DFT results

Formula, Symmetry, Case, experimental value, Method, Remark, Result
Y4Sc2InGaN8, Cm, -3.6% biaxial strain in the (001) plane, -, DFT-PBEsol, -, lattice constant a 20.99 Å; lattice parameter b 3.185 Å; cell length c 5.869 Å; volumetric mass density 6.321 g/cm^3; avg. NN distance rNN 2.230 Å; shortest center-to-vertex distance in the Ga coordination polyhedron 2.150 Å
PbSiCSn, P3m1, -, -, rev-vdW-DF2, -, formation energy 0.61 eV per atom
rocksalt LuS, "Fm-3m, #225", -, -, DFT-PBE, -, density of states N(E) averaged over approximately EF ± 0.2 eV 0.427 states/eV per atom; average vF 9.100 10⁵ m/s; isotropic shear modulus μ (Hill approximation) 42.50 GPa; VRH-averaged elastic modulus E 112.1 GPa; C11 257.9 GPa; C12 25.52 GPa
BAs, P63/mmc, -, BAs (F-43m): volume 13.63 Å³/atom (diffraction), GFN1-xTB (tight binding), -, average volume per atom 17.1 Å³ per atom
perovskite-type Mn4C, -, ε_biax = -2% in the (111) plane, -, optB86b-vdW, doubtful, total magnetic moment per atom 0.04 μ_B/atom
MnFeNi6, "P4/mmm, #123", ε_biax = -1% in the (001) plane, -, DFT-PBE, -, density of states N(E) averaged over approximately EF ± 0.2 eV 0.725 states/eV per atom; spin polarization near the Fermi level -41.37 %; largest atomic spin magnetic moment 3.330 μB; strain energy per atom 1.876 meV/atom; average of the two in-plane principal stresses (tension taken as positive) -2.567 GPa
NbNO, "I41md, #109", uniaxial strain ε = -1% along [110], NbNO (P21/c): band gap 2.1 eV (film), WC, -, computed smallest direct gap 1.362 eV
PbGe2C, "P3m1, #156", under an applied pressure of 2 GPa, -, DFT (LDA), -, density of states N(E) averaged over approximately EF ± 0.2 eV 0.445 states/eV per atom; average vF 7.424 10⁵ m/s
GaAl5As6, Cm, -1% uniaxial strain along [100], -, GFN1-xTB (tight binding), -, strain energy per atom 0.559 meV/atom; axial stress under uniaxial loading (tensile positive) -0.804 GPa
Zn2SeTe, "P3m1, #156", -, -, RPBE, -, formation energy -0.56 eV per atom
InGaNSb, "Pmm2, #25", -, -, SevenNet-0 (machine-learned potential), doubtful: it relaxed to a cell whose proportions differ from the given one's by over 8%, average volume per atom 22.6 Å³ per atom
trigonal Se, P3221, +2% biaxial strain in the (0001) plane, unstrained Se (P3121): volume 26.10 Å³/atom (diffraction), PET-MAD-S 1.6+D3(BJ) (machine-learned potential), doubtful: it relaxed to a cell whose proportions differ from the given one's by over 8%, average volume per atom 28.6 Å³ per atom